Calculated properties

HfMnSi in #62 was studied in PBE, where its volume per atom equals 15.1 Å³/atom. PdCuNiSn in #216 (at 5 GPa) was studied in PBE, where its volume per atom equals 14.4 Å³/atom. zinc-blende scandium(III) nitride was studied in PBE, where its volume per atom equals 14.6 Å³/atom. Experiment gives ScN (Fm-3m) a volume of 10.94 Å³/atom (diffraction). Within MACE-MPA-0 (machine-learned potential), Ba3ZrTiSnO9 in Amm2 is found to have a volume per atom of 14.4 Å³/atom.